## Cs2TaOBr5 (I4mm)
PBEsol results
average volume per atom: 33.2 Å³ per atom

## BaYAgSSe2 (Cmcm)
PBEsol results
lattice constant a: 4.170 Å
unit-cell parameter b: 13.81 Å
c-axis lattice parameter: 10.34 Å
density: 5.848 g cm⁻³
nearest-neighbor distance averaged over all atoms: 2.682 Å
mean Se–neighbor distance (3 nearest neighbors): 2.789 Å

## YCu3Ga2 (Cmmm)
HSE06 results
ΔE_f: -0.43 eV atom⁻¹

## Pb2Sn2Se2STe (Pmmm)
r2SCAN results
remark: doubtful: the cell and its end members may not have kept one structure
energy of mixing ΔE_mix (reference states: Pb2Sn2Se3Te and Pb2Sn2S3Te, both in space group Pmmm): 1.538 meV per atom

## Ta4Cr3 (I4/mmm)
MACE-MPA-0 (machine-learned potential) results
elastic stiffness constant C44: 68.34 GPa
Poisson's ratio (Voigt–Reuss–Hill average): 0.336
longitudinal wave velocity of the polycrystalline aggregate: 5.148 km/s
transverse sound velocity v_t of the polycrystalline aggregate: 2.556 km/s
Debye temperature (elastic): 343.1 K

## NaLuRuH6 (F-43m), +4.5% [110]/[001] shear strain
SevenNet-l3i5+D3(BJ) (machine-learned potential) results
energy relative to the unstrained structure: 1.511 meV per atom
shear stress σ_s: 1.219 GPa

## Ti4Si2CN (P-3m1)
PBEsol results
compression modulus: 186 GPa

## RbK2TlCl4 (P2/m)
PBEsol results
compression modulus: 19 GPa

## Na4AuIBrCl (P2/m)
PBEsol results
average volume per atom: 26.7 Å³ per atom

## Ba4N2HCl (R-3m)
optPBE-vdW results
ΔE_f: -1.12 eV atom⁻¹

## ScNbCo4 (F-43m)
optPBE-vdW results
remark: without LO-TO splitting
highest optical phonon frequency at Γ: 334 1/cm

## Ti2HfSn (Cmcm)
r2SCAN+SOC results
average DOS within approximately ±0.2 eV of the Fermi level: 0.603 states/eV per atom

## Sc6YN7 (I4/mmm)
N12 results
average DOS within approximately ±0.4 eV of the Fermi level: 0.047 states/eV per atom

## KZrSbO5 (C2/c)
r2SCAN+D3(BJ)-ATM results
computed smallest direct gap: 2.500 eV

## rhombohedral double perovskite Ba2BiSbO6, (0001) biaxial strain, ε = -1%
PET-OMAD-S (machine-learned potential) results
average volume per atom: 15.5 Å³ per atom
experimental value: unstrained Ba2BiSbO6 (R-3): volume 15.66 Å³/atom (diffraction)

## HfCuIn (P63/mmc)
HSE06 results
average DOS within approximately ±0.2 eV of the Fermi level: 0.565 states/eV per atom

## InAlO3 (R3m), uniaxial strain ∥ [11-20]: +0.5%
PET-OMAD-S (machine-learned potential) results
average volume per atom: 10.9 Å³ per atom

## LaLuTa2O8 (C2)
r2SCAN+D3(BJ) results
total (electronic + ionic) dielectric constant: 21.0

## SiC2O4 (C2/c)
HLE17 results
computed smallest direct gap: 2.168 eV

## TeSe2 (R-3m), uniaxial strain ∥ [1-100]: +1.5%
r2SCAN+D3(BJ) results
average volume per atom: 28.1 Å³ per atom

## Sr3V2O8 (R-3m), (10-10) biaxial strain, ε = +1.5%
PET-MAD-S 1.6 (machine-learned potential) results
energy relative to the unstrained structure: 3.174 meV per atom
average in-plane stress (σ_xx + σ_yy)/2 (tensile > 0): 2.387 GPa

## AlB2-type TiB2, (10-10) biaxial strain, ε = -1.2%
r2SCAN results
average DOS within approximately ±0.2 eV of the Fermi level: 0.123 states/eV per atom
energy relative to the unstrained structure: 5.165 meV per atom
average in-plane stress (σ_xx + σ_yy)/2 (tensile > 0): -8.300 GPa

## AlBP2 (P-4m2), uniaxial strain ∥ [110]: -1.5%
r2SCAN results
energy relative to the unstrained structure: 1.594 meV per atom
uniaxial tensile stress (negative in compression): -2.081 GPa

## NbMoN (P4/nmm), (001) biaxial strain, ε = +2%
PBEsol results
minimum optical phonon frequency ω_min at the Γ point (imaginary modes negative): 136.1 1/cm